Crystal, Space group, observed, Functional, Volume [A^3/atom]
trigonal TlC6F, "P3m1, no. 156", -, r2SCAN+rVV10, 13
orthorhombic yttrium nickelate perovskite, -, -, r2SCAN+rVV10, 10
TiIrP, Pnma, -, GGA-PBE, 14
orthorhombic FeAsSe, "Pmn21, no. 31", -, r²SCAN, 16
MnCN2, Fdd2, -, r²SCAN, 14
rhombohedral BeTi2N3, "R3m, no. 160", -, r2SCAN+rVV10, 9
hexagonal Zr2TcAl3, "P63/mmc, no. 194", -, r²SCAN, 17
rhombohedral Tl3SeF, "R3c, no. 161", -, vdW-DF-cx, 27
tetragonal PrCo4B3, "P4/nbm, no. 125", -, GGA-PBE, 11
monoclinic NaNiFeO4, "P2/m, no. 10", -, r²SCAN, 11
monoclinic ordered Rb1.5K0.5Se, "P21/m, no. 11", -, r2SCAN+rVV10, 36
tetragonal strontium azide, "I4/mmm, no. 139", -, r²SCAN, 16
orthorhombic CeScOs2Si4, "Immm, no. 71", -, GGA-PBE, 17
triclinic BiAl4Se5, "P1, no. 1", -, r2SCAN+rVV10, 26
SrPSe3, P21/c, volume 26.68 Å³/atom (diffraction), GGA-PBE, 28
orthorhombic cadmium hafnate, "Pnma, no. 62", -, HSE06, 12